PBEsol predicts that orthorhombic Pb₃SnSeTe₂S [No. 25] (-0.8% biaxial strain in the (001) plane) has a V/N of 29.4 Å³/atom.
r2SCAN predicts that tetragonal MnCu₅As [No. 123] (at 5 GPa) has a V/N of 13.2 Å³/atom.
PBEsol gives tetragonal K₃NiO₂ [No. 136] a V/N of 20.8 Å³/atom. When K3NiO2 (P41212) is measured, the volume is 21.34 Å³/atom (diffraction).
PBEsol predicts that YNbSe4 [C2/c] (+2.25% biaxial strain in the (100) plane) has a V/N of 24.5 Å³/atom.